Crystal & Space group & System & Functional & Remark & Result & measured \\
\hline
SbGa$_4$As$_5$ & R3m & - & PBEsol & - & density of states within about 0.2 eV of the Fermi level 0.357 states/eV per atom & - \\
Cd$_3$Te$_2$Se & Cm & - & SCAN+rVV10 & - & theoretical band gap 0.7 eV & - \\
ZnInGaTe$_2$S$_2$ & P1 & - & MACE-MPA-0 (machine-learned potential) & - & bulk modulus 35 GPa & - \\
In$_2$GaAl$_3$Sb$_6$ & P31m & - & HSE06 & - & theoretical smallest direct gap 1.083 eV & - \\
GaAl$_2$As$_3$ & Imm2 & at 2 GPa & PET-OMat-S (machine-learned potential) & - & volume 23 Å³ per atom & - \\
CsMg$_4$As$_3$ & P4/mmm & - & PBEsol+D3(BJ) & - & elastic Debye temperature 286.1 K & - \\
Ti$_3$S$_2$Se$_4$ & P3m1 & on the lattice of Zr3S2Se4 & r2SCAN+D3(BJ) & - & theoretical band gap 0.3 eV & - \\
K$_4$Na$_2$Li$_2$Te$_3$Se & Fmm2 & - & AK13 & doubtful & hole mass (harmonic mean over directions) 1.705 m_e & - \\
gray tin (Sn) & - & -2% uniaxial strain along [110] & PET-MAD-S 1.6 (machine-learned potential) & - & volume 35 Å³ per atom & unstrained Sn (Fd-3m): volume 34.19 Å³/atom (diffraction) \\
BaAsF & Cmcm & -1% biaxial strain in the (001) plane & r2SCAN & - & longest distance from F to its first shell of neighbours 2.649 Å; strain normal to the (001) plane 0.387 % & - \\
Ba$_2$SrTi$_3$O$_9$ & P3m1 & - & AM05 & - & theoretical smallest direct gap 2.429 eV & - \\
hexagonal Li3Sb & P63/mmc & - & rev-vdW-DF2 & - & theoretical smallest direct gap 1.894 eV & Li3Sb (Fm-3m): smallest direct gap 3.1 eV (film, optical) \\
In$_4$Al$_2$P$_3$Sb$_3$ & P3m1 & -1.6% uniaxial strain along [11-20] & r2SCAN & without LO-TO splitting & highest zone-center phonon 427 cm⁻¹ & - \\
Hg4SSeTe2 & P3m1 & - & PET-MAD-S 1.6 (machine-learned potential) & without LO-TO splitting & highest zone-center phonon 231 cm⁻¹ & - \\
CaMg$_3$P$_2$N$_6$ & P1 & - & LDA & doubtful: it includes the strain energy of another functional's geometry & formation energy -1.5 eV per atom & - \\
Sn$_5$S$_2$Se$_2$Te & R3m & -1.2% biaxial strain in the (10-10) plane & HSE03 & doubtful: the cell's symmetry or starting geometry may have kept it from a lower structure & theoretical band gap 0.0 eV & - \\
InSbTe$_2$ & C2/m & - & r2SCAN & - & volume 32 Å³ per atom & - \\
HfNb$_2$Mo$_3$N$_6$ & P312 & - & LDA & - & volume 10 Å³ per atom & - \\
NaHClBr & Cm & - & r2SCAN+D3(BJ) & - & electron effective mass 0.41 electron masses & - \\
LaZnGa & P4/nmm & - & PET-OMAD-S (machine-learned potential) & without LO-TO splitting & highest zone-center phonon 186 cm⁻¹ & - \\
In$_4$N$_2$AsSb & Pmm2 & - & r2SCAN+rVV10 & - & formation energy 0.1 eV per atom & - \\
ZnIn$_2$S$_2$Te$_2$ & P1 & - & PBEsol & - & transverse speed of sound in a polycrystal 1.847 km/s; elastic Debye temperature 201.4 K & - \\
Sc$_2$InGaN$_4$ & R$\bar{3}$m & - & PET-OMAD-S (machine-learned potential) & without LO-TO splitting & highest zone-center phonon 643 cm⁻¹ & - \\
Fe$_4$AlGe$_3$ & Im$\bar{3}$m & - & MACE-MPA-0 (machine-learned potential) & - & shear modulus (Hill average) 88.48 GPa; Young's modulus (Hill average) 230.7 GPa; highest zone-centre vibration of the computed cell 342.2 cm⁻¹; energy of mixing from FeAl and FeGe in the Pm-3m structure -36.00 meV/atom; Poisson's ratio (Hill average) 0.304; longitudinal speed of sound in a polycrystal 6.130 km/s & - \\
HgCu & P-6m2 & - & LAK & doubtful & mean Fermi velocity 11.81 10⁵ m/s & - \\
CsBiS$_2$ & R3m & - & PBEsol+D3(BJ) & - & theoretical smallest direct gap 1.467 eV & CsBiS2 (β, CsSbS2 type, P21/c): band gap 1.43 eV \\
NiAuAgIn & I$\bar{4}$m2 & - & HSE06 & doubtful: differences from other cells or methods may come from unequal k-meshes, smearings or other settings; without LO-TO splitting & highest zone-center phonon 168 cm⁻¹ & - \\
Zr4S3Se2Te3 & P3m1 & on the lattice of Mo4S3Se2Te3 & r2SCAN+rVV10 & - & density of states within about 0.4 eV of the Fermi level 0.573 states/eV per atom & - \\
AgMg$_2$GaSe$_4$ & I$\bar{4}$2m & - & r2SCAN & doubtful & hole mass (harmonic mean over directions) 0.591 m_e & - \\
Hf$_2$TiN$_2$ & R$\bar{3}$m & - & r2SCAN & - & phonon-limited resistivity at 300 K 55 μΩ cm & - \\
Ag$_2$CdGeS$_2$Te$_2$ & Fmm2 & - & LDA & - & density of states within about 0.2 eV of the Fermi level 0.085 states/eV per atom & - \\
VW$_3$N$_4$ & Amm2 & on the lattice of TaW3N4 & HSE06 & - & density of states within about 0.2 eV of the Fermi level 0.442 states/eV per atom & - \\